Ba₃Sr₃RhSb₂ (P6̄2m, no. 189) by r²SCAN => heat of formation -0.79 eV atom⁻¹
Al2SeO6 (P42/mnm), interstitial F by r²SCAN, against HSE06's band edges => donor ionization energy 1.33 eV, acceptor level above the VBM 2.16 eV, distance of the deepest charge transition level from the closer band edge 1.33 eV
SrCa₂Al₂N₄ (Pnna, no. 52) by r²SCAN => D_calc 3.55 g/cm3, E_hull (compound itself excluded from the hull) 12 meV/atom, crystal binding energy relative to isolated atoms 4.87 eV atom⁻¹
Li₃TlF₆ (P2₁/c, no. 14) by DD-RSH-CAM with spin-orbit coupling => calculated energy band gap 8.85 eV
MnIn₃₀SiAs₃₂ (P4̄3m, no. 215) by r²SCAN+rVV10 => heat of formation -0.34 eV atom⁻¹
Nb₇MoN₁₂ (Pm, no. 6) by r²SCAN => D_calc 7.64 g/cm3, E_hull (compound itself excluded from the hull) 10 meV/atom, crystal binding energy relative to isolated atoms 6.46 eV atom⁻¹, N(EF) 0.14 per eV per atom
Al₄SiCN₄ (R3m, no. 160) by HSEsol => heat of formation -1.32 eV atom⁻¹
Tl₂Si₄O₉ (P6₃/m, no. 176), (101̄0) facet by r²SCAN => depth of the valence band maximum below the vacuum level in semilocal DFT 6.08 eV, electron affinity (semilocal DFT) 2.38 eV
LaRhO₃ (Pnma, no. 62) by r²SCAN+rVV10 => cell volume per atom 12.4 Å3/atom [expt.: volume 12.43 Å³/atom (294 K, diffraction)]
LiBC (P6₃/mmc, no. 194) by G₀W₀@r²SCAN => one-shot GW band gap 1.70 eV
SrCa2GeS4 (P21/c) by DD-r²SCANH with spin-orbit coupling => DD-r²SCANH direct–fundamental gap difference Eg,dir − Eg 0.00 eV
W3Te2Se4 (Cm) by r²SCAN+rVV10 => net magnetization 0.00 Bohr magnetons per atom